1. WNb₂VO₈ (Pm): DFT-PBEsol ΔH_f -2.40 eV per atom
2. ordered InP₀.₅As₀.₅ (P-4m2): DFT-HSE06 calculated min. direct gap 0.648 eV
3. GeBi₂STe₃, nanosheet: HSE06@PBE calculated min. direct gap 0.879 eV
4. YScSi₂O₇ (C2), +2.4% equibiaxial strain in (001): DFT-r2SCAN unit-cell parameter a 6.877 Å, b-axis lattice constant 8.888 Å, c lattice constant 4.579 Å, mass density 3.670 g/cc, mean distance to the closest neighbouring atom 1.732 Å, minimum first-shell coordination distance d_min of Sc 2.139 Å
5. ZrTi2S6 (P-3m1): DFT-HSE06 calculated min. direct gap 1.204 eV
6. ε-Ag3Sn (Pmmn): DFT (LDA) N(E) within ~0.2 eV of E_F 0.264 states/eV per atom
7. 2H-TaS₂ (P6₃/mmc): DFT (LDA) N(E) within ~0.2 eV of E_F 0.758 states/eV per atom
8. ordered HfS₀.₅Se₁.₅, nanosheet, under an in-plane biaxial strain of +3%: DFT-PBE lowest zone-center optical phonon frequency (negative if imaginary) 31.58 cm⁻¹
9. Sc₂InAlN₄ (P2/m), -1.5% equibiaxial strain in (001): GW (G₀W₀@PBE) calculated min. direct gap 2.595 eV
10. AlB₃N₄ (Imm2): HSE06@PBE calculated bandgap energy 4.56 eV
11. Cu₂MnV₃O₈ (P31c): PBE+U ΔH_f -1.98 eV per atom
12. B1 PbS: DFT-PBE volume 27.0 Å³ per atom; vs experimental value: volume 25.86 Å³/atom (120 K, diffraction)